{"formula": "MgCd3Se3Te", "sg": "P3m1", "case": "Cl substituting for Se (site 3 of 3), 1 in 12", "xc": "HSE06", "theoretical largest spacing between adjacent energy levels near the Fermi level [eV]": 0.894, "theoretical gap between the highest occupied and lowest unoccupied levels [eV]": 0.000}
{"formula": "(010) RuRhPtAl3 surface", "sg": "Amm2", "case": "8.3-Å-thick slab", "xc": "LDA", "remark": "doubtful: it includes the strain energy of another functional's geometry", "E_surf [J/m^2]": 2.44}
{"formula": "Au5Ag", "sg": "P4/mmm", "case": "neutral Au vacancy (site 3 of 3), 24-atom cell, Ag-rich", "xc": "PET-OMat-S (machine-learned potential)", "formation enthalpy [eV]": 0.45}
{"formula": "LaYPS", "sg": "R3m", "case": "S-site Se (Se_S), 1 out of 7", "xc": "PBEsol", "electronic DOS in a window of about ±0.4 eV centered on the Fermi energy [states/eV per atom]": 0.351}
{"formula": "(100) Cs2CuMnCl6 surface", "sg": "I4/mmm", "case": "3.6-Å-thick slab", "xc": "r²SCAN", "E_surf [J/m^2]": 0.20}
{"formula": "(110) Cs2RbScF6 surface", "sg": "Fm-3m", "case": "6.6-Å-thick slab", "xc": "SevenNet-0 (machine-learned potential)", "E_surf [J/m^2]": 0.26}
{"formula": "Ti3Ni4As4", "sg": "I-42m", "case": "As-site P (P_As) (site 2 of 2), 1 out of 12", "xc": "r2SCAN+rVV10", "theoretical largest spacing between adjacent energy levels near the Fermi level [eV]": 0.887, "theoretical gap between the highest occupied and lowest unoccupied levels [eV]": 0.887}
{"formula": "Y3NiGa3Si2", "sg": "P31m", "case": "neutral Y vacancy defect (Vac_Y), supercell size: 27 atoms, reference: pure elements", "xc": "HSE06", "remark": "doubtful: it includes the strain energy of another functional's geometry", "formation enthalpy [eV]": 3.30}
{"formula": "SrAsH", "sg": "P21/m", "xc": "PBEsol", "cell volume per atom [Å^3/atom]": 21.4}
{"formula": "ordered In0.6Al0.4As", "sg": "C2/m", "xc": "BEEF-vdW", "electronic DOS in a window of about ±0.4 eV centered on the Fermi energy [states/eV per atom]": 0.468}
{"formula": "Nb4CoNi7", "sg": "P-3m1", "xc": "PBEsol", "formation energy [eV atom⁻¹]": -0.21}
{"formula": "CsZnInCl6", "sg": "P312", "case": "(11-20) surface, 9.7 Å film", "xc": "HSE06", "E_vac − E_CBM [eV]": 3.34}
{"formula": "(101) Sc5Si3 surface", "sg": "I4/mcm", "case": "4.8-Å-thick slab", "xc": "r2SCAN+rVV10", "E_surf [J/m^2]": 1.53}
{"formula": "Rb2Ag2ZrSe2Te2", "sg": "C2", "case": "neutral Rb vacancy defect (Vac_Rb), supercell size: 36 atoms, reference: pure elements", "xc": "r2SCAN-L", "remark": "doubtful: it includes the strain energy of another functional's geometry", "formation enthalpy [eV]": 2.95}
{"formula": "CaLaRu2Sn2", "sg": "P4mm", "case": "Ga substituting for Sn (site 2 of 2), 1 in 8", "xc": "OFR2", "remark": "doubtful: it includes the strain energy of another functional's geometry", "substitution energy [eV]": 0.10}
{"formula": "HfScNi2Al10", "sg": "I4/mmm", "xc": "LDA", "electronic DOS in a window of about ±0.4 eV centered on the Fermi energy [states/eV per atom]": 0.358}
{"formula": "(010) Ag2HgGeSe3Te surface", "sg": "Cm", "case": "4.2-Å-thick slab", "xc": "r²SCAN", "mean distance to the closest neighbouring atom [Å]": 2.414, "vertical distance between the film's topmost and bottommost nuclei [Å]": 4.145, "shortest interatomic distance d_min [Å]": 2.259}
{"formula": "VCoNi2", "sg": "P4/mmm", "xc": "r²SCAN", "remark": "doubtful: the cell and its end members may not have kept one structure", "E_mix (ref. VCo3 and VNi3, both Pm-3m) [meV/atom]": -18.92}
{"formula": "W2MoAl3N6", "sg": "P3m1", "case": "neutral N vacancy defect (Vac_N) (site 2 of 6), cell size N_atoms = 48", "xc": "PBEsol", "average nearest-neighbor outward relaxation at the defect site [Å]": 0.096, "largest host-atom relaxation distance [Å]": 0.497}
{"formula": "CaPbSn2Te2S2", "sg": "Imma", "xc": "PBEsol", "cell volume per atom [Å^3/atom]": 28.5}
{"formula": "TaW4S9Te", "sg": "R3m", "case": "neutral S vacancy defect (Vac_S) (site 6 of 9), supercell size: 45 atoms, reference: pure elements", "xc": "rVV10", "formation enthalpy [eV]": 3.05}
{"formula": "Cu2ZnAl2", "sg": "Pmmn", "xc": "PBEsol", "formation energy [eV atom⁻¹]": -0.16}
{"formula": "MnCoS2", "sg": "P-4m2", "xc": "PBEsol+DMFT", "maximum long-time d-shell magnetic moment in the paramagnetic phase [Bohr magnetons]": 0.786, "max. instantaneous d moment [Bohr magnetons]": 2.167, "quasiparticle mass enhancement": 1.734}
{"formula": "Sr2AlGaP4O16", "sg": "C2/m", "xc": "SevenNet-0 (machine-learned potential)", "cell volume per atom [Å^3/atom]": 13.1}
{"formula": "SnSeS", "sg": "Pc", "measured": "SnSeS (alloy, P-3m1): band gap = 1.59 eV (nanostructure, diffuse reflectance)", "xc": "HSE06+D3(BJ)", "theoretical Eg [eV]": 2.33}
{"formula": "SrCa2MgAu4", "sg": "R-3m", "case": "Mg-site Cu (Cu_Mg), 1 out of 4", "xc": "r²SCAN", "electronic DOS in a window of about ±0.4 eV centered on the Fermi energy [states/eV per atom]": 0.480}
{"formula": "(110) CrRuIrGa surface", "sg": "F-43m", "case": "4.2-Å-thick slab", "xc": "PBEsol", "remark": "not the ground state", "mean distance to the closest neighbouring atom [Å]": 2.375, "vertical distance between the film's topmost and bottommost nuclei [Å]": 2.841, "shortest interatomic distance d_min [Å]": 2.226}
{"formula": "Ir2Sb2SeS", "sg": "P21", "xc": "revTPSS", "remark": "doubtful: it includes the strain energy of another functional's geometry", "E_mix (ref. IrSbSe and IrSbS, both P213) [meV/atom]": 10.76}
{"formula": "(0001) SrAg2S2 surface", "sg": "P-3m1", "case": "20.7-Å-thick slab", "xc": "HSE06", "VBM depth below vacuum [eV]": 5.11}
{"formula": "(100) CsMgBi surface", "sg": "P4/nmm", "case": "12.5-Å-thick slab", "xc": "r²SCAN", "VBM depth below vacuum [eV]": 3.19}
{"formula": "Ca2MgPd4Sb3", "sg": "P-4m2", "case": "Ca-site Cd (Cd_Ca), 1 out of 8", "xc": "SG4", "electronic DOS in a window of about ±0.4 eV centered on the Fermi energy [states/eV per atom]": 0.495}
{"formula": "(100) CaNiSb2 surface", "sg": "P4/nmm", "case": "4.3-Å-thick slab", "xc": "HSE06", "remark": "doubtful: it includes the strain energy of another functional's geometry", "E_surf [J/m^2]": 0.55}